Computed values

Within GGA-PBEsol, Ta₂CrC₃ in #71 (-1% biaxial strain in the (001) plane) is found to have an a of 3.066 Å, a b-axis length of 4.327 Å, a unit-cell edge length c of 9.225 Å, a density of 12.21 g/cm^3, a ⟨dNN⟩ of 2.142 Å and a minimum distance from Ta to its nearest neighbors of 2.150 Å.
Ti2Ag in I4/mmm (at 3 GPa) was studied in GGA-PBEsol, where its a equals 2.864 Å, its unit-cell edge length c equals 11.83 Å, its density equals 6.971 g/cm^3, its ⟨dNN⟩ equals 2.787 Å, its minimum distance from Ti to its nearest neighbors equals 2.749 Å and its longest Ti–X distance (X = first-shell neighbor) equals 2.865 Å. Measurements on Ti2Ag (MoSi2 type (C11b), I4/mmm) at ambient pressure find a = 2.96, c = 11.85 Å (converted to the accepted unit cell).
GaAlAsSb in #25 (-3% biaxial strain in the (001) plane) was studied in GGA-PBE, where its a equals 4.103 Å, its b-axis length equals 4.110 Å, its unit-cell edge length c equals 6.138 Å, its density equals 4.706 g/cm^3, its ⟨dNN⟩ equals 2.529 Å and its minimum distance from Al to its nearest neighbors equals 2.492 Å.
L12 FeNi₃ in #221 (+1.5% uniaxial strain along [111]) was studied in GGA-PBEsol, where its a equals 3.498 Å, its density equals 9.003 g/cm^3, its ⟨dNN⟩ equals 2.458 Å, its minimum distance from Ni to its nearest neighbors equals 2.458 Å, its longest Ni–X distance (X = first-shell neighbor) equals 2.488 Å and its average lateral strain equals -0.318 %. When unstrained FeNi3 (Cu3Au (L1_2) type, Pm-3m) is measured, a = 3.552 Å (ordered state).
orthorhombic yttrium chromite (spins alternating (001) planes) was studied in GGA-PBE, where its a equals 5.566 Å, its b-axis length equals 7.594 Å, its unit-cell edge length c equals 5.263 Å, its density equals 5.640 g/cm^3 and its ⟨dNN⟩ equals 2.045 Å. Experiment gives YCrO3 (Pnma) a = 5.522, b = 7.534, c = 5.242 Å (290 K, joint Rietveld refinement of X-ray and neutron powder diffraction, on the paper's own axes) and a density of 5780 kg/m³.
HfSiC₂ in #156 was studied in GGA-PBE, where its a equals 3.314 Å, its unit-cell edge length c equals 16.70 Å, its density equals 7.228 g/cm^3 and its ⟨dNN⟩ equals 1.997 Å.
In₄Al₂N₅P in #8 (+1.2% biaxial strain in the (001) plane) was studied in GGA-PBEsol, where its a equals 18.53 Å, its b-axis length equals 3.452 Å, its unit-cell edge length c equals 5.729 Å, its density equals 5.570 g/cm^3, its ⟨dNN⟩ equals 2.081 Å and its minimum distance from In to its nearest neighbors equals 2.118 Å.
Within GGA-PBEsol, hexagonal copper(II) selenide is found to have an a of 3.961 Å, a unit-cell edge length c of 17.18 Å, a density of 6.085 g/cm^3, a ⟨dNN⟩ of 2.348 Å, a minimum distance from Cu to its nearest neighbors of 2.287 Å and a longest Cu–X distance (X = first-shell neighbor) of 2.435 Å. When it is measured, a = 3.94, c = 17.25 Å (klockmannite, approximately B18 type, subcell; superstructure a'=12a) and the density is 5.99 g/cm³ (klockmannite, natural mineral).
Within PBE+U, Sr₃InCoO₆ in #167 is found to have an a of 9.681 Å and a unit-cell edge length c of 11.19 Å.
YSc₄In₂N₇ in #160 was studied in GGA-PBEsol, where its a equals 3.256 Å, its unit-cell edge length c equals 54.98 Å, its density equals 5.885 g/cm^3, its ⟨dNN⟩ equals 2.271 Å, its minimum distance from Y to its nearest neighbors equals 2.338 Å and its longest Y–X distance (X = first-shell neighbor) equals 2.363 Å.
Within GGA-PBEsol, tetragonal lead titanate in #99 (+0.8% uniaxial strain along [110]) is found to have an a of 3.892 Å, a unit-cell edge length c of 4.141 Å, a density of 8.021 g/cm^3, a ⟨dNN⟩ of 2.004 Å, a minimum distance from Ti to its nearest neighbors of 1.780 Å and a longest Ti–X distance (X = first-shell neighbor) of 1.972 Å. Experiment gives unstrained PbTiO3 (P4mm) a = 3.896 Å (perovskite cell, c/a 1.063) and a density of 7.9 g/cm³ (single crystal).
MgSnTa₂O₈ in #38 was studied in GGA-PBE, where its a equals 6.360 Å, its b-axis length equals 5.680 Å, its unit-cell edge length c equals 9.383 Å, its density equals 6.200 g/cm^3, its ⟨dNN⟩ equals 1.931 Å and its minimum distance from Ta to its nearest neighbors equals 1.838 Å.